We ran MACE-MPA-0+D3(BJ) (machine-learned potential) on C4H8N2O3 (space group P2_1) (under an applied pressure of 1 GPa) and found that its volume is 8.0 Å³/atom. As measured, C4H8N2O3 (P21) at ambient pressure has a volume of 8.03 Å³/atom (90 K, diffraction).
When Mo4Ir (space group I4/m) is calculated with PET-OMat-S (machine-learned potential) (remark: without LO-TO splitting), the top optical phonon is 232 cm-1.
When AlGaS3 (space group Pmm2) is calculated with DFT (PBEsol), the hole mass (harmonic mean over directions) is 0.956 m_e.
We ran HSE12s on ZrV2WN2 (space group Pmma) and found that its density of states within about 0.4 eV of the Fermi level is 0.368 states/eV per atom.
We ran DFT (PBEsol) on Mn2Ir3Ge (space group P6_3/mmc) (remark: not the ground state) and found that its volume is 15.1 Å³/atom.
We ran HSE06 hybrid DFT on NbVRu3Pb2 (space group R3m) and found that its calculated band gap is 0.75 eV.
We ran r2SCAN meta-GGA on Ge10SiC (space group Cm) (at 2 GPa) and found that its lattice constant a is 14.28 Å, its lattice constant b is 3.824 Å, its lattice constant c is 9.180 Å, its density is 5.286 g/cm³, its mean distance to the nearest neighbour is 2.273 Å and its shortest distance from C to its first shell of neighbours is 2.049 Å.
We ran HSE06 hybrid DFT on Nb7Ni (space group Im-3m) and found that its Poisson's ratio (Hill average) is 0.371, its longitudinal speed of sound in a polycrystal is 5.424 km/s, its transverse speed of sound in a polycrystal is 2.456 km/s and its elastic Debye temperature is 321.5 K.
We ran r2SCAN meta-GGA on CsVCl6 (space group C2/m) and found that its volume is 31.0 Å³/atom.
When VSnPtSe6 (space group P3m1) is calculated with r²SCAN+rVV10 (remark: doubtful: it includes the strain energy of another functional's geometry), the energy of formation is -0.54 eV/atom.
We ran revTPSS on BaZrTi2O7 (space group C2) (remark: doubtful) and found that its hole mass (harmonic mean over directions) is 2.986 m_e.
We ran PET-OMat-S (machine-learned potential) on Be8Ta3Ti (space group Fmmm) (remark: without LO-TO splitting) and found that its top optical phonon is 710 cm-1.